First-principles data

Ca1 Hf2 Mg1 P4 (P4/mmm, #123), shear strain of +2.25% between the [110] and [001] directions / DFT-PBE (remark: doubtful) / N(E) within ~0.2 eV of E_F: 0.236 states/eV per atom
Cd1 O3 Ti1 (R3c, #161) / PBE0 / computed minimum direct band gap: 4.865 eV; vs lab value: Cd1 O3 Ti1 (Pnma): band gap = 2.8 eV (powder, diffuse reflectance)
Cr2 Mg1 O7 Sr2 (P-421m, #113) / PBE+U / lattice parameter a: 8.287 angstrom / unit-cell parameter c: 5.396 angstrom
Co4GeSi3 (Pmc21) / GFN1-xTB (tight binding) (remark: doubtful: it relaxed to a cell whose proportions differ from the given one's by over 8%) / V/N: 12.7 A^3/atom
Mo1 Ru1 (P-6m2, #187) / DFT-PBE / V/N: 14.9 A^3/atom
C1 Hf1 N5 Nb5 (P4mm, #99) / DFT-PBEsol / mass density: 9.330 g/cm3 / ⟨d_NN⟩: 2.170 angstrom / lattice parameter a: 3.118 angstrom / unit-cell parameter c: 13.28 angstrom / Hf-site bond length averaged over the 6 nearest neighbours: 2.200 angstrom
NiW2 (Fm-3m) / DFT-PBEsol (remark: doubtful) / avg. Fermi velocity v_F: 3.636 10⁵ m/s
Mo1 Se4 Zr1, two-dimensional crystal / revPBE / N(E) within ~0.2 eV of E_F: 0.544 states/eV per atom
Re1 Se1 Te1 (R3m, #160) / rev-vdW-DF2 / N(E) within ~0.2 eV of E_F: 0.905 states/eV per atom / avg. Fermi velocity v_F: 2.665 10⁵ m/s
Rb5Fe3O6 (I-42d) / PBE+U / enthalpy of formation: -1.57 eV/atom
ordered Ba0.5Ca0.5TiO3 (P4/mmm, #123), +0.5% (001) biaxial strain / DFT-PBEsol / min. optical phonon freq. at Γ (imag. as negative): -162.7 1/cm
F2 Li1 Mg1 (P4/mmm, #123), P = 10 GPa / DFT (LDA) / N(E) within ~0.2 eV of E_F: 0.203 states/eV per atom / avg. Fermi velocity v_F: 4.630 10⁵ m/s
bcc Fe / DFT-PBE / net magnetization: 2.09 μB per atom; vs lab value: saturation moment per atom = 2.2 μB (bcc)
CuCo6Ni (Pm) / PET-OMat-S (machine-learned potential) / bulk modulus B_0: 181 GPa
Ga4 N3 Sb1 (P3m1, #156) / r²SCAN+rVV10 / V/N: 15.2 A^3/atom
V3InO6 (R3) / PW91 / net magnetization: 0.20 μB per atom
Ge7 Si5 Sn2 (Imm2, #44), 29% unlike-species pairs, Imm2 ordering / PET-OMAD-S (machine-learned potential) / min. optical phonon freq. at Γ (imag. as negative): 38.24 1/cm
Ge5 Si1 (Imm2, #44), +1.5% (001) biaxial strain / DFT (LDA) / V/N: 21.8 A^3/atom
Cd1 Cl4 Mn1, two-dimensional crystal, uniaxial strain ε_yy = -1%, y in-plane and ⊥ shortest lattice vector / DFT-PBEsol / computed energy gap: 1.88 eV
TiWCN (R3m) / DFT-PBEsol / enthalpy of formation: -0.80 eV/atom
Mn1 O4 W1 (Cmmm, #65) / PW91 (remark: doubtful: it includes the strain energy of another functional's geometry) / enthalpy of formation: -1.91 eV/atom; vs lab value: Mn1 O4 W1 (monoclinic, P2/c): formation enthalpy = -1305 kJ/mol (298 K)
hexagonal CuSe, +3% (0001) biaxial strain / PBE+D4 / computed energy gap: 0.00 eV
fluorite HfO2 / r²SCAN+rVV10 / CBM effective mass: 0.84 m0
Cs2AgBiBr6 double perovskite, -2.25% [111] uniaxial strain / revPBE / computed minimum direct band gap: 2.301 eV; vs lab value: Cs2AgBiBr6 (Fm-3m): smallest direct gap = 2.5 eV (film, optical absorption)